Calculated properties

DFT (PBE) predicts that ordered LiNb0.5Ta0.5O3 (R-3) (remark: doubtful) has an orientationally averaged effective hole mass (harmonic average) of 1.838 m₀.
DFT (PBE) predicts that ordered Cd0.2Zn0.8S (I-4m2) has an effective mass of electrons of 0.16 m₀.
DFT (PBEsol) gives S4SnV (Cmmm) (pressurized to 1 GPa) an a-axis length of 8.001 Å, a b-axis lattice constant of 8.026 Å, a lattice constant c of 3.726 Å, a density ρ of 4.136 g cm⁻³, a ⟨d_NN⟩ of 2.365 Å and a shortest bond length from V to its first coordination sphere of 2.327 Å.
Measurements on MgO (Fm-3m) find a volume of 9.33 Å³/atom (298 K, diffraction). DFT (r2SCAN) predicts that wurtzite magnesium oxide (P63mc) has a V/N of 11.7 Å^3/atom.